DFT results

formula & space group & functional & remark & incompressibility [GPa] & expt. \\
\hline
Ru2PAs & Pmc21 & SevenNet-l3i5 (machine-learned potential) & - & 143 & - \\
Bi2VSbO8 & P-1 & SevenNet-0 (machine-learned potential) & - & 102 & - \\
ordered GeSn$_{1.5}$Si$_{0.5}$N$_4$ & C2, No. 5 & SevenNet-l3i5 (machine-learned potential) & - & 147 & - \\
GaAl5As5P & Pm & PET-OMAD-S (machine-learned potential) & - & 69 & - \\
AlGaInP$_3$ & Imm2, No. 44 & SevenNet-l3i5 (machine-learned potential) & - & 67 & - \\
Ag$_3$NbO$_4$ & C2/c, No. 15 & PET-OMat-S (machine-learned potential) & doubtful: it relaxed to a cell whose proportions differ from the given one's by over 8% & 45 & - \\
In4P3Sb & P-43m & PET-MAD-S 1.6 (machine-learned potential) & - & 58 & - \\
BGaInP$_3$ & P3m1, No. 156 & PBEsol & - & 88 & - \\
ordered Mg$_{0.25}$Hg$_{0.25}$Cd$_{0.5}$Te & I$\bar{4}$, No. 82 & MACE-MPA-0 (machine-learned potential) & - & 34 & - \\
GeSb$_2$Se$_2$Te$_2$ & R$\bar{3}$m, No. 166 & LDA & - & 59 & - \\
HfSi$_6$Ta$_2$ & C222, No. 21 & SevenNet-0 (machine-learned potential) & - & 157 & - \\
C$_2$Ni$_6$SScTe & Pm, No. 6 & PET-OMat-S (machine-learned potential) & - & 66 & - \\
GeSeSn$_2$Te$_2$ & P3m1, No. 156 & PET-OMAD-S (machine-learned potential) & - & 38 & - \\
Al$_3$Ga$_2$InP$_6$ & P31m, No. 157 & PBEsol & - & 83 & - \\
PdPtSn$_8$ & C222, No. 21 & PET-OMat-S (machine-learned potential) & - & 50 & - \\
BaCa$_2$F$_6$ & Immm, No. 71 & PET-MAD-S 1.6 (machine-learned potential) & - & 75 & - \\
BiGaNi$_2$ & Pmn2$_1$, No. 31 & MACE-MPA-0 (machine-learned potential) & - & 87 & - \\
Fe$_7$Ni$_2$W & Amm2, No. 38 & EAM (force field) & doubtful: it relaxed to a cell whose proportions differ from the given one's by over 8% & 170 & - \\
Hf5ZrAl2N2 & Cm & PET-MAD-S 1.6 (machine-learned potential) & - & 131 & - \\
ordered NiGe$_{0.25}$Si$_{0.75}$ & Pmm2, No. 25 & PET-OMat-S (machine-learned potential) & - & 162 & - \\
CoMnPd$_2$ & Pmmm, No. 47 & PBE & - & 151 & - \\
ordered Cd$_{0.25}$Mg$_{0.25}$Zn$_{0.5}$Te & Pm, No. 6 & PET-OMAD-S (machine-learned potential) & - & 42 & - \\
BeCdO2 & Pmn21 & PBEsol & - & 144 & - \\
ordered BiSbSe$_{1.5}$TeS$_{0.5}$ & Pm, No. 6 & PET-MAD-S 1.6+D3(BJ) (machine-learned potential) & - & 35 & - \\
ordered Hf$_{0.25}$Zr$_{0.75}$Si$_{0.75}$Ge$_{0.25}$ & Pm, No. 6 & PET-OMAD-S (machine-learned potential) & - & 134 & - \\
Sc6MgCdC2 & Fm-3m & vdW-DF-cx & - & 93 & - \\
Au$_3$Na$_4$Pb$_4$Pd & C222, No. 21 & PET-OMat-S (machine-learned potential) & - & 42 & - \\
rock salt lead telluride & - & PBEsol & - & 45 & bulk modulus = 41.1 GPa (NaCl type, single crystal, 298 K, ultrasonic) \\
AgCo$_3$ & Pm$\bar{3}$m, No. 221 & PBEsol & - & 189 & - \\
ordered GeTe$_{0.25}$Se$_{0.75}$ & R3m, No. 160 & PBEsol & - & 45 & GeTe0.25Se0.75 (alloy, P63mc): bulk modulus = 20 GPa (synchrotron powder XRD in a diamond anvil cell) \\
BiInSb$_4$Te$_9$ & Cm, No. 8 & PET-MAD-S 1.6+D3(BJ) (machine-learned potential) & - & 30 & - \\
ordered Zr$_{0.5}$Ti$_{0.5}$WC$_2$ & C2/m, No. 12 & PET-OMAD-S (machine-learned potential) & - & 284 & - \\